HISS predicts that a (100)-oriented surface of Ta4FeCo intermetallic (I422) (9.0 Å thick film) has a calculated band gap of 0.00 eV.

PBEsol gives Ti3Bi (I4/mcm) a lowest optical phonon at the zone centre (negative if imaginary) of 59.76 cm⁻¹.

LDA gives the neutral nitrogen vacancy (VN) (site 2 of 6) in indium gallium aluminum nitride InGa2Al5N8 (Pmm2) (32 atoms per supercell) (remark: doubtful) a net spin moment of the cell of 0.000 μB and a largest spin moment on one atom of 0.000 μB.

r²SCAN+SOC predicts that substitutional radium on the lanthanum site (RaLa) in rhombohedral LaCuO3 (dopant: Ra, 25%) has a density of states within about 0.4 eV of the Fermi level of 0.284 states/eV per atom.

DD-RSH-CAM predicts that Zn3Ta2O8 (C2/c) has a calculated widest gap near the Fermi level of 6.925 eV and a calculated gap between filled and empty levels of 6.925 eV. When Zn3Ta2O8 (C2/c) is measured, the band gap is 4.5 eV (powder, UV-Vis diffuse reflectance).

PBEsol+DMFT gives the (001) surface of FeCo2Al8 (Immm) (10.6 Å film) (remark: not the ground state) a calculated band gap of 0.00 eV.

r²SCAN gives a (100)-oriented surface of TaPd intermetallic (P4/nmm) (8.2 Å thick film) a work function of 4.04 eV.

r²SCAN predicts that substitutional scandium on the platinum site (ScPt) (10-fold site) in platinum germanide Pt3Ge2 (Cmcm) (1 out of 18) has a lattice constant a of 3.488 Å, a lattice constant b of 12.36 Å, a lattice constant c of 7.602 Å, a mean distance from the doped site to its 10 nearest neighbours of 2.812 Å and a change in volume per atom of 1.082 %.

r²SCAN+D3(BJ) predicts that a neutral W vacancy in WMoSSe3 (R3m) (24-atom cell) (remark: doubtful: the moment doesn't fit the electron count, so bands are partly filled on this k-mesh) has a net spin moment of the cell of 0.750 μB and a largest spin moment on one atom of 0.150 μB.

PBEsol gives a substitutional rhenium impurity (ReSi) (site 2 of 3) in open-framework elemental silicon (Si24) (1 out of 36) a substitution energy of 3.29 eV.

HSE06 predicts that a film with its surfaces parallel to the (100) planes of MgHfBi intermetallic (t_film ≈ 11 Å, surface ∥ parent {110}_tet, Al replacing the outermost Mg) has a density of states within about 0.2 eV of the Fermi level of 0.368 states/eV per atom.

r²SCAN predicts that a (11-20)-oriented surface of Co4Pd2Ni intermetallic (R3m) (3.9 Å thick film) has a surface energy of 2.03 J/m².

r²SCAN+SOC predicts that a (010)-oriented surface of hafnium phosphide Hf3P (Cmcm) (15.4 Å thick film) has a density of states within about 0.2 eV of the Fermi level of 0.826 states/eV per atom.

r²SCAN predicts that substitutional titanium on the chromium site (TiCr) in magnesium manganese chromium selenide MgMnCr4Se8 (I-4m2) (1 out of 8) has a lattice constant a of 7.582 Å, a lattice constant c of 10.70 Å, a mean distance from the doped site to its 6 nearest neighbours of 2.609 Å and a change in volume per atom of 0.789 %.

LDA gives Fe substituting for Ru in Ru3Ir (P63/mmc) (1 in 18) a density of states within about 0.4 eV of the Fermi level of 0.888 states/eV per atom, a spin polarisation near the Fermi level of 1.14 %, a net spin moment of the cell of 0.988 μB and a largest spin moment on one atom of 1.155 μB.

PBEsol gives N substituting for O in LaIrSbO6 (P312) (1 in 18) a density of states within about 0.4 eV of the Fermi level of 0.458 states/eV per atom, a spin polarisation near the Fermi level of -26.28 %, a net spin moment of the cell of 1.967 μB and a largest spin moment on one atom of 0.462 μB.

r²SCAN gives WTi2SiC4(11-20) surface (P3m1) (6.5 Å thick film) a mean distance to the nearest neighbour of 1.921 Å, a distance between the film's outermost nuclei of 4.989 Å and a shortest distance between two atoms of 1.788 Å.

r²SCAN predicts that Nb6CN2(10-10) surface (P-31m) (18.4 Å thick film) has a mean distance to the nearest neighbour of 2.136 Å, a distance between the film's outermost nuclei of 16.94 Å and a shortest distance between two atoms of 2.000 Å.

PBEsol predicts that NiZnAl4 (I41/amd) has a density of states within about 0.4 eV of the Fermi level of 0.304 states/eV per atom, a shear modulus (Hill average) of 53.53 GPa, a Young's modulus (Hill average) of 136.1 GPa, an elastic constant C11 of 146.9 GPa, an elastic constant C12 of 76.09 GPa and an elastic constant C13 of 69.64 GPa.

r²SCAN predicts that a (001)-oriented surface of platinum germanide Pt8Ge (I4/mmm) (7.9 Å thick film) has a mean distance to the nearest neighbour of 2.671 Å, a distance between the film's outermost nuclei of 5.954 Å and a shortest distance between two atoms of 2.560 Å.

HSE06+D3(BJ) gives the neutral sulfur vacancy (VS) (site 6 of 7) in Mo4S7Te (Cm) (24 atoms per supercell) a calculated widest gap near the Fermi level of 0.775 eV and a calculated gap between filled and empty levels of 0.775 eV.

HSEsol predicts that a sheet of Zr3SSe5 (P31m) (1 layer) has an electron affinity of 5.08 eV.

PBEsol predicts that substitutional gallium on the niobium site (GaNb) in rhombohedral LN (R3c) (1 out of 8) has a substitution energy of 7.93 eV.

LDA predicts that a neutral sulfur antisite on the tellurium site (STe) in Mo2SSe2Te (R3m) (24-atom supercell, elemental reference states) (remark: doubtful: it includes the strain energy of another functional's geometry) has a formation energy of -1.31 eV.